Simulation summary

crystal, symmetry, system, functional, remark, highest Γ-point phonon frequency [cm-1], measured
SrLa₂HfO₆, P2₁/c, -, MACE-MPA-0 (machine-learned potential), without LO-TO splitting, 634, -
Li3NbO4, Pnma, -, PET-OMat-S+D3(BJ) (machine-learned potential), without LO-TO splitting, 849, -
beta-anhydrous magnesium chloride, -, -, PET-OMat-S+D3(BJ) (machine-learned potential), without LO-TO splitting, 348, -
delafossite copper indium oxide, -, "+1% (10-10) biaxial strain, out-of-plane dimension fixed", DFT-PBEsol, without LO-TO splitting, 631, "unstrained CuInO2 (3-layer polytype, R-3m): highest zone-centre phonon 678 cm⁻¹ (powder, Raman)"